DFT results

PET-OMat-S (machine-learned potential) gives orthorhombic NbMoW6 [Pmmn, orthorhombic] (2 + 2 superlattice) a volume of 16.3 Å³/atom.
PET-MAD-S 1.6 (machine-learned potential) predicts that HfNbSi [Ima2] has an energy of formation of -0.72 eV/atom.
GGA-PBEsol gives tetragonal CdAs2 [I4_122, tetragonal] an elastic constant C44 of 32.08 GPa and a Poisson's ratio (Hill average) of 0.304.
r²SCAN predicts that orthorhombic LaAsTe [Pnma, orthorhombic] has a density of 6.471 g/cm³, a mean distance to the nearest neighbour of 2.986 Å, a lattice constant a of 18.95 Å, a lattice constant b of 4.203 Å, a lattice constant c of 4.401 Å and a mean distance from La to its 9 nearest neighbours of 3.283 Å. Measurements on LaAsTe (Pnma) find a = 7.835, b = 4.172, c = 10.299 Å (153 K, diffraction, on the paper's own axes).
GGA-PBEsol gives YSn [Cmcm] a density of states within about 0.4 eV of the Fermi level of 0.551 states/eV per atom.
MACE-MPA-0 (machine-learned potential) predicts that orthorhombic SrCaAg [Cmcm, orthorhombic] has an energy of formation of -0.18 eV/atom.
r²SCAN predicts that monoclinic OsRuN4 [P2/m, monoclinic] (1 + 1 superlattice) has a density of 10.67 g/cm³, a mean distance to the nearest neighbour of 1.599 Å, a lattice constant a of 4.090 Å, a lattice constant b of 2.694 Å, a lattice constant c of 4.905 Å and a β of the conventional cell of 90.02 °.
GGA-PBEsol gives rhombohedral CsScO2 [R-3m, rhombohedral] a density of 5.517 g/cm³, a mean distance to the nearest neighbour of 2.379 Å, a lattice constant a of 3.312 Å, a lattice constant c of 19.94 Å and a mean distance from Sc to its 6 nearest neighbours of 2.180 Å.
GGA-PBEsol predicts that tetragonal La2Rh4Si4ON [P4/nmm, tetragonal] (2 + 2 superlattice) has a volume of 15.7 Å³/atom.
GAM predicts that monoclinic Nb2Te2Se [C2/m, monoclinic] (remark: doubtful: it includes the strain energy of another functional's geometry) has an energy of formation of -0.16 eV/atom.
LDA predicts that MgCdScN [P2/c] (2 + 2 superlattice) (remark: doubtful: it includes the strain energy of another functional's geometry) has an energy of formation of -0.21 eV/atom.
rev-vdW-DF2 gives rhombohedral ZrTiSe2H2Br2 [R3m, rhombohedral] (2 + 2 superlattice) a hole mass (harmonic mean over directions) of 1.479 m_e.
PBEsol+DMFT gives hexagonal NaLaNiCuAs2 [P-6m2, hexagonal] (2 + 2 superlattice) a largest lasting moment of a d shell in the paramagnet of 0.123 μB, a largest instantaneous moment of a d shell of 0.997 μB and a mass enhancement of the quasiparticles of 1.299.
PET-OMat-S (machine-learned potential) predicts that Sr2BiBr [R-3m] has an elastic constant C44 of 9.70 GPa, a highest zone-centre vibration of the computed cell of 123.8 cm⁻¹, a Poisson's ratio (Hill average) of 0.275, a longitudinal speed of sound in a polycrystal of 2.584 km/s, a transverse speed of sound in a polycrystal of 1.440 km/s and an elastic Debye temperature of 140.9 K.
MS2 gives orthorhombic CrFeIrPt [Pmm2, orthorhombic] (1 + 1 superlattice) (remark: not the ground state) a net moment of 1.57 μB/atom.
r²SCAN gives tetragonal AlSb [P4_2/mnm, tetragonal] a volume of 31.1 Å³/atom. When AlSb (F-43m) is measured, the volume is 28.86 Å³/atom (diffraction).
r²SCAN predicts that tetragonal Ta2Co [I4/mcm, tetragonal] has a lattice constant a of 6.080 Å, a lattice constant c of 4.965 Å, a density of 15.23 g/cm³, a mean distance to the nearest neighbour of 2.559 Å and a mean distance from Ta to its 15 nearest neighbours of 2.970 Å. In experiments on Ta2Co (I4/mcm), a = 6.116, c = 4.969 Å (diffraction).
r²SCAN gives tetragonal HfGaSn2 [I4/mmm, tetragonal] an energy of formation of -0.04 eV/atom.
AM05 gives orthorhombic Y2Co3RuSi2Ge2 [Pmm2, orthorhombic] (1 + 1 superlattice) (remark: doubtful: it includes the strain energy of another functional's geometry) an energy of formation of -0.78 eV/atom.
r²SCAN predicts that Al [Cmcm] has a volume of 17.2 Å³/atom. Experimentally, Al (Fm-3m) has a volume of 16.60 Å³/atom (diffraction).
GGA-PBEsol predicts that zinc blende BP has a calculated band gap of 1.12 eV. As measured, it has a band gap of 2.2 eV (powder, optical spectroscopy).
BLYP predicts that trigonal YBiO3 [P3m1, trigonal] (1 + 1 superlattice) has a hole mass (harmonic mean over directions) of 0.597 m_e, a shear modulus (Hill average) of 34.04 GPa, a Young's modulus (Hill average) of 93.24 GPa, a highest zone-centre vibration of the computed cell of 430.2 cm⁻¹, a Poisson's ratio (Hill average) of 0.370 and a longitudinal speed of sound in a polycrystal of 4.724 km/s.
r²SCAN gives orthorhombic Mo2CoCu [Pmm2, orthorhombic] a density of 9.986 g/cm³, a mean distance to the nearest neighbour of 2.594 Å, a lattice constant a of 2.617 Å, a lattice constant b of 4.284 Å, a lattice constant c of 4.663 Å and a mean distance from Cu to its 12 nearest neighbours of 2.636 Å.
LAK gives cubic MgTiIrZn [F-43m, cubic] a calculated band gap of 0.00 eV.